We ran r2SCAN meta-GGA on Al at the Ga position (Al(Ga)) (site 3 of 4) in Ga6PSb5 (space group Pmm2) (substituted fraction x = 1/24) and found that its calculated widest band gap in the vicinity of the Fermi level is 0.332 eV and its calculated occupied-unoccupied gap is 0.332 eV.

When P at the N position (P(N)) (next to 1 In, 2 Sc and 3 Y) in Y3Sc3In2N8 (space group P2/m) (substituted fraction x = 1/16) is calculated with SCAN+rVV10, the calculated widest band gap in the vicinity of the Fermi level is 0.730 eV and the calculated occupied-unoccupied gap is 0.730 eV.

We ran HSE06 hybrid DFT on Cd substituting for Cu in Cu2HgSnS4 (space group I-42m) (12.5% Cd) and found that its calculated widest band gap in the vicinity of the Fermi level is 0.559 eV and its calculated occupied-unoccupied gap is 0.000 eV. In experiments on undoped Cu2HgSnS4 (I-42m), the band gap is 0.9 eV (powder, diffuse reflectance).

When Mo substituting for Ta in Li2TaBiO6 (space group R3) (1 in 7) is calculated with r2SCAN meta-GGA, the calculated widest band gap in the vicinity of the Fermi level is 1.839 eV and the calculated occupied-unoccupied gap is 0.000 eV.

When O at the N position (O(N)) (site 5 of 6) in ScIn4GaN6 (space group Cm) (substituted fraction x = 1/18) is calculated with r2SCAN meta-GGA, the calculated widest band gap in the vicinity of the Fermi level is 0.791 eV and the calculated occupied-unoccupied gap is 0.000 eV.

When Co at the Al position (Co(Al)) in langasite-type Ca3Al3Si2NbO14 (substituted fraction x = 1/6) is calculated with HSE06 hybrid DFT, the calculated widest band gap in the vicinity of the Fermi level is 3.653 eV, the calculated occupied-unoccupied gap is 3.653 eV, the total spin moment per cell is 4 Bohr magnetons and the largest atomic spin magnetic moment is 3.082 Bohr magnetons.

We ran B3PW91 on Cs2Li2ThSe4 (space group C2/m) and found that its calculated widest band gap in the vicinity of the Fermi level is 3.245 eV and its calculated occupied-unoccupied gap is 3.245 eV.

We ran HSE06 hybrid DFT on a neutral missing H atom (V(H)) in CuH3NCl (space group I2_13) (supercell size: 48 atoms) and found that its calculated widest band gap in the vicinity of the Fermi level is 2.232 eV, its calculated occupied-unoccupied gap is 1.418 eV, its total spin moment per cell is 1 Bohr magnetons and its largest atomic spin magnetic moment is 0.555 Bohr magnetons.

We ran HSE06 hybrid DFT on Zr at the Nb position (Zr(Nb)) (site 3 of 5) in ordered NbAs0.5P0.5 (space group C2) (substituted fraction x = 1/16) and found that its calculated widest band gap in the vicinity of the Fermi level is 0.204 eV.

When Ir substituting for Si in Si2N2O (space group Cmc21) (1 in 24) is calculated with HSE06 hybrid DFT, the calculated widest band gap in the vicinity of the Fermi level is 2.177 eV, the calculated occupied-unoccupied gap is 2.177 eV, the total spin moment per cell is 1 Bohr magnetons and the largest atomic spin magnetic moment is 0.448 Bohr magnetons.

We ran HSE12 on Zn substituting for Cd (site 2 of 6) in Cd8S7Se (space group Pmm2) (1 in 16) and found that its calculated widest band gap in the vicinity of the Fermi level is 2.292 eV and its calculated occupied-unoccupied gap is 2.292 eV.

When neutral Cd on the Te site (Cd(Te)) (site 1 of 2) in Cd6SSe2Te3 (space group P-4m2) (supercell size: 24 atoms) is calculated with N12-SX (remark: doubtful: the moment doesn't fit the electron count, so bands are partly filled on this k-mesh), the calculated widest band gap in the vicinity of the Fermi level is 0.405 eV, the calculated occupied-unoccupied gap is 0.000 eV, the total spin moment per cell is 1.001 Bohr magnetons and the largest atomic spin magnetic moment is 0.071 Bohr magnetons.

We ran HSE06 hybrid DFT on Ga at the Mg position (Ga(Mg)) in MgHg2Te3 (space group Imm2) (substituted fraction x = 1/5) and found that its calculated widest band gap in the vicinity of the Fermi level is 0.666 eV and its calculated occupied-unoccupied gap is 0.000 eV.

When Hg5ZnS6 (space group P3m1) is calculated with HSE06 hybrid DFT, the calculated widest band gap in the vicinity of the Fermi level is 0.637 eV and the calculated occupied-unoccupied gap is 0.637 eV.

We ran DFT (PBEsol) on Ba2MgO3 (space group C2/c) and found that its calculated widest band gap in the vicinity of the Fermi level is 3.657 eV and its calculated occupied-unoccupied gap is 3.657 eV.

When ZnO (space group P3m1) is calculated with vdW-DF-cx, the calculated widest band gap in the vicinity of the Fermi level is 0.731 eV and the calculated occupied-unoccupied gap is 0.731 eV. In the lab, ZnO (P63mc) shows a band gap of 3.2 eV (bulk).

We ran r2SCAN meta-GGA on Bi at the In position (Bi(In)) in hexagonal InGaO3 (space group P6_3/mmc) (substituted fraction x = 1/6) and found that its calculated widest band gap in the vicinity of the Fermi level is 1.878 eV and its calculated occupied-unoccupied gap is 1.878 eV. Experiment gives undoped InGaO3 (β-Ga2O3 type, C2/m) a band gap of 3.3 eV (approximate).

When Fe at the Ga position (Fe(Ga)) (next to 1 In, 1 S and 2 Se) in a sheet of InGa3Se3S (substituted fraction x = 1/12) is calculated with optPBE-vdW, the calculated widest band gap in the vicinity of the Fermi level is 0.608 eV and the calculated occupied-unoccupied gap is 0.299 eV.

When Sr2HFCl2 (space group P-4m2) is calculated with r²SCAN+D3(BJ)-ATM, the calculated widest band gap in the vicinity of the Fermi level is 4.899 eV and the calculated occupied-unoccupied gap is 4.899 eV.

We ran r2SCAN meta-GGA on CsAlF4 (space group P-62m) and found that its calculated widest band gap in the vicinity of the Fermi level is 8.076 eV and its calculated occupied-unoccupied gap is 8.076 eV.

We ran HSE06 hybrid DFT on YGaAl2N4 (space group Pm) and found that its calculated widest band gap in the vicinity of the Fermi level is 3.385 eV and its calculated occupied-unoccupied gap is 3.385 eV.

We ran DFT-LDA on ordered Sn0.0625Si0.4375Ge0.5 (space group P-4m2) and found that its calculated widest band gap in the vicinity of the Fermi level is 0.288 eV and its calculated occupied-unoccupied gap is 0.288 eV.

When O at the N position (O(N)) in Li2CeN2 (space group P-3m1) (substituted fraction x = 1/12) is calculated with HSE06 hybrid DFT, the calculated widest band gap in the vicinity of the Fermi level is 1.818 eV, the total spin moment per cell is 1 Bohr magnetons and the largest atomic spin magnetic moment is 0.325 Bohr magnetons.

We ran r2SCAN meta-GGA on Br at the Se position (Br(Se)) (site 2 of 3) in ordered In2S1.5Se1.5 (space group Cm) (substituted fraction x = 1/9) and found that its calculated widest band gap in the vicinity of the Fermi level is 1.106 eV and its calculated occupied-unoccupied gap is 0.000 eV.